[HSE06] GdH3 (#194), biaxially strained by +2% in the (0001) plane: magnetic moment per atom = 1.75 μ_B/atom
[r2SCAN+SOC] BaK2MnO8V2 (#164): magnetic moment per atom = 0.36 μ_B/atom
[r²SCAN] Co2Ni5Sn (#139): magnetic moment per atom = 0.76 μ_B/atom
[HSE06] CmPt2 (#227), external pressure of 3 GPa: magnetic moment per atom = 2.37 μ_B/atom
[r²SCAN] LaMnIn5 (P4/mmm), -0.5% biaxial strain in the (100) plane: magnetic moment per atom = 0.49 μ_B/atom
[WC] NaCrSe2 (P-3m1), at 3 GPa: magnetic moment per atom = 0.75 μ_B/atom [experiment: NaCrSe2 (R-3m) at ambient pressure: saturation moment per atom = 0.75 μB (single crystal, in a saturating field, 2 K, SQUID magnetometry)]
[PBEsol] Li7Mn5O12 (#10), biaxially strained by -2% in the (100) plane: magnetic moment per atom = 0.50 μ_B/atom
[PBEsol] MnW3Co8 (P-4m2), on the lattice of NbW3Co8: magnetic moment per atom = 0.65 μ_B/atom
[PBEsol] MnNi3Sc2 (#65): magnetic moment per atom = 0.65 μ_B/atom
[r²SCAN] AlNi6 (#148): magnetic moment per atom = 0.33 μ_B/atom
[PBEsol] BiFeO6Tl2 (#1), FM configuration: magnetic moment per atom = 0.50 μ_B/atom
[vdW-DF] FeCoPtNi (Pmmm): magnetic moment per atom = 1.38 μ_B/atom [experiment: Fe0.25Co0.25Ni0.25Pt0.25 (alloy, Fm-3m): saturation moment per atom = 1.456 μB (50 K, isothermal magnetization curve)]